We ran r2SCAN+D3(BJ) on Si substituting for P in CuP2O4H4 in P21/c (25% Si) (remark: doubtful) and found that its lattice parameter along the a axis is 7.006 Å, its lattice constant b is 5.291 Å, its lattice parameter c is 6.126 Å and its per-atom volume change ΔV/V_0 is -0.691 %.

When substitutional Ir on the Nb site in tetragonal yttrium niobate (1 in every 8 substituted) is calculated with DD-RSH-CAM, the calculated width of the largest electronic gap close to E_F is 4.352 eV and the calculated HOMO-LUMO gap is 4.352 eV. Experimentally, undoped YNbO4 (C2/c) has a band gap of 4.1 eV (powder, absorption edge and luminescence excitation).

We ran DD-r2SCANH on BaInCrF6 in P3m1, #156 and found that its calculated width of the largest electronic gap close to E_F is 5.324 eV, its calculated HOMO-LUMO gap is 5.324 eV and its maximum local spin moment is 2.886 Bohr magnetons.

When a neutral Na-on-Pb antisite (site 1 of 2) in KNaPb2Br6 in R3, #146 (30-atom cell, μ_i = μ_i(pure element)) is calculated with DFT-PBEsol, the defect formation enthalpy ΔH_f is 0.10 eV.

We ran GW (G0W0 from r2SCAN) on substitutional Ba on the Ca site in calcium thioaluminate (CaAl2S4) in I422, #97 (1 in every 4 substituted) and found that its calculated width of the largest electronic gap close to E_F is 5.370 eV and its calculated HOMO-LUMO gap is 5.370 eV. Measurements on undoped CaAl2S4 (Fddd) find a band gap of 4.83 eV (single crystal, 13 K, optical absorption).

We ran OFR2 on substitutional Pb on the Ga site (site 2 of 3) in Sr2PdZn3Ga4 in C222, #21 (1 in every 12 substituted) and found that its density of electronic states g(E) within roughly 0.4 eV on either side of the Fermi level is 0.416 states/eV per atom.

When substitutional Sn on the Ge site in MgAu6Ge in P4/mmm, #123 (1 in every 4 substituted) is calculated with TASK, the density of electronic states g(E) within roughly 0.4 eV on either side of the Fermi level is 0.305 states/eV per atom.

When W2ReO9 in Cmmm, #65 is calculated with optB88-vdW, the density of electronic states g(E) within roughly 0.4 eV on either side of the Fermi level is 0.155 states/eV per atom.